With PBE+D3(BJ), we obtain for an ultrathin sheet of beta-GaS (1-layer) an electron effective mass of 0.53 m0.
With r2SCAN+rVV10, we obtain for an ultrathin sheet of Td-WTe2 (1-layer) a workfunction of 4.6 eV. Experiment gives WTe2 (Pmn21) a work function of 4.9 eV ((001) face, laser ARPES).
With DFT (PBE), we obtain for ordered AlP0.5As0.5(11-20) (space group No. 160) (4.0 Å slab) an ionisation energy of 5.8 eV.
With SevenNet-0 (machine-learned potential), we obtain for MoO3 (space group P4/nmm) a V/N of 15 Å3/atom. Measurements on MoO3 (Pnma) find a volume of 12.69 Å³/atom (diffraction).